{"formula": "TaCo2Ir", "sg": "I4/mmm", "xc": "DFT-r2SCAN", "volume [Å³/atom]": 13.3}
{"formula": "LiCr2O4", "sg": "Fd-3m", "xc": "r2SCAN+U", "largest atomic moment [μB]": 2.18, "magnetisation [T]": 0.84, "size of the spin polarisation at Fermi level [%]": 100, "lead of parallel spins over the best other order [meV per magnetic atom]": 21.6}
{"formula": "RbNiCrF6", "sg": "F-43m", "xc": "DFT-PBE", "formation energy [eV/atom]": -2.35}
{"formula": "Na₂Au₉Zn₈ intermetallic", "sg": "R3̄m, No. 166", "xc": "DFT-r2SCAN", "density [g/cm³]": 11.53, "energy above competing phases [meV/atom]": 54, "cohesive energy [eV/atom]": 2.56, "states at Fermi level [per eV per atom]": 0.27}
{"formula": "strontium beryllium silicide Sr₄Be₃Si₅", "sg": "P6̄m2, No. 187", "case": "no spin", "xc": "DFT-r2SCAN", "shear modulus [GPa]": 55, "Young's modulus [GPa]": 128}
{"formula": "TiAuGa intermetallic", "sg": "P6̄m2, No. 187", "xc": "DFT-r2SCAN", "magnetic moment [μB/atom]": 0.00}
{"formula": "LiPO₃", "sg": "I4̄2d, No. 122", "xc": "DFT-r2SCAN", "volume [Å³/atom]": 11.4, "expt.": "LiPO3 (P21/c): volume = 11.91 Å³/atom (diffraction)"}
{"formula": "iron rhodium oxide FeRhO₃", "sg": "R3c, No. 161", "xc": "DFT-r2SCAN", "magnetic moment [μB/atom]": 0.00}
{"formula": "PbFCl-type BaClF", "xc": "DFT-r2SCAN", "electronic permittivity by r2SCAN": 2.81}
{"formula": "lead molybdenum oxide PbMo₂O₆", "sg": "P4/mmm, No. 123", "xc": "the learned potential PET-MAD, at its own relaxed structure and not DFT's", "volume in a learned potential, at its own relaxed structure [Å³ per atom]": 13.10, "formation energy in a learned potential, at its own relaxed structures [eV per atom]": -1.937, "energy above rivals in a learned potential, at its own relaxed structures [meV per atom]": 82}
{"formula": "Ba3Tm4O9", "sg": "R3", "case": "species: CO2 H2O", "xc": "DFT-r2SCAN", "energy given off on taking up CO2 [eV per molecule]": 2.72, "mass that the first step takes up as CO2 [%]": 3.6, "energy given off on taking up H2O [eV per molecule]": 1.57, "mass that the first step takes up as H2O [%]": 1.5}
{"formula": "EuMo2Si2B4", "sg": "Immm", "xc": "DFT-PBE", "bulk modulus [GPa]": 178}